DFT results

RbNiO2 in Pmmn | r2SCAN+rVV10 | average volume per atom 14.8 Å³/atom
K2ThO3 in C2/m | PBE | mass per unit volume 5.20 g/cm³ | decomposition energy ΔE_d (compound minus competing phases) -146 meV atom⁻¹ | cohesive energy 5.49 eV atom⁻¹; vs experimental value: K2ThO3 (monoclinic, Li2TiO3 type, C2/c): density 5.4 g/cm³ (experimental density)
Rb₂HfI₆ in P3̄m1 | HSE06 | calculated min. direct gap 2.94 eV
Li₂Be₁₁H₂₄ in Cc | r2SCAN | mass per unit volume 0.75 g/cm³ | decomposition energy ΔE_d (compound minus competing phases) 15 meV atom⁻¹
NaTi₂VO₆ in C2/m | r2SCAN+U | mass per unit volume 3.85 g/cm³ | decomposition energy ΔE_d (compound minus competing phases) 24 meV atom⁻¹
tantalum monoboride (TaB) in Fm3̄m | PBE | total magnetic moment per atom 0.00 μB/atom
PON in P212121 | r2SCAN | formation energy from the elements -1.27 eV atom⁻¹; vs experimental value: PON (alloy, I-42d): formation enthalpy -371.7 kJ/mol (298 K, high-temperature solution calorimetry in sodium molybdate melt)
KTaB₂O₆ in Pmn2₁ | PBE | formation energy from the elements -2.58 eV atom⁻¹
cubic NaWO₃ | r2SCAN+rVV10 | average volume per atom 11.6 Å³/atom; vs experimental value: volume 11.41 Å³/atom (diffraction)
TlAuUNTe in P4/nmm, species: O2 | r2SCAN | −ΔE_rxn for O₂ uptake 7.85 eV per molecule | gravimetric O₂ uptake in the first step 2.0 %
potassium silicide (KSi) in I4̄3m | r2SCAN | calculated bandgap 1.46 eV
thallium(I) selenide (Tl₂Se) in P31m | r2SCAN+rVV10 | bulk modulus 22 GPa
NbMoCl₆ in C2 | r2SCAN+U+rVV10 (remark: the magnetic order is undecided) | maximum on-site magnetic moment 2.04 μ_B | saturation magnetization 0.06 T
PrNiGe2 in Cmcm | PBE | formation energy from the elements -0.74 eV atom⁻¹
RbAgPSe₃ in C2/m | r2SCAN+rVV10 | mass per unit volume 4.61 g/cm³ | decomposition energy ΔE_d (compound minus competing phases) 29 meV atom⁻¹ | cohesive energy 3.17 eV atom⁻¹
NaMnCl₄ in P2₁/c | r2SCAN+U | mass per unit volume 2.52 g/cm³
Ba₂NiPoO₆ in Fm3̄m | r2SCAN+U | formation energy from the elements -1.98 eV atom⁻¹
Mn₂OCl₂ in P3̄m1 | r2SCAN | degree of spin polarisation of a current flowing in the best direction 0.0 % | maximal altermagnetic spin-splitting energy 0.00 eV | average altermagnetic spin splitting 0.000 eV
Ta₄W₃Os₂Cu in R3̄m | PBE | total magnetic moment per atom 0.00 μB/atom
MgZn2P2 in R3m | r2SCAN+rVV10 | average volume per atom 19.1 Å³/atom
RbNb2O4 in Cmm2 | r2SCAN | mass per unit volume 5.22 g/cm³ | cohesive energy 6.14 eV atom⁻¹ | DOS at the Fermi level 0.335 per eV per atom
ScZr₂Ni₄Al₂Si₂ in Immm | PBE | mass per unit volume 5.75 g/cm³ | cohesive energy 5.41 eV atom⁻¹ | DOS at the Fermi level 0.57 per eV per atom
Ag₂AuI₃ in Cmc2₁ | HSE06 | calculated min. direct gap 2.72 eV
AuTeI in P2₁/c | PBE | mass per unit volume 6.63 g/cm³ | decomposition energy ΔE_d (compound minus competing phases) -36 meV atom⁻¹ | cohesive energy 2.40 eV atom⁻¹
cesium thorate (Cs₂ThO₃) in P6₃/mcm | r2SCAN | average volume per atom 23.5 Å³/atom
Cs₂CeI₆ in P4/mnc | PBE | total magnetic moment per atom 0.00 μB/atom
cesium zirconate (Cs₂ZrO₃) in Cmcm | PBE | formation energy from the elements -2.43 eV atom⁻¹
TaRhSi in P6̄2m | r2SCAN | total magnetic moment per atom 0.00 μB/atom
Ti₄InSnN₂ in P6̄m2 | r2SCAN | calculated bandgap 0.00 eV
TiMnSb₂ in P3̄m1 | r2SCAN+rVV10 | formation energy from the elements -0.42 eV atom⁻¹
Li2ThN2 in P-3m1 | HSE06 | calculated min. direct gap 3.46 eV
AlBO2F2 in Pnma | PBE0 | average volume per atom 8.7 Å³/atom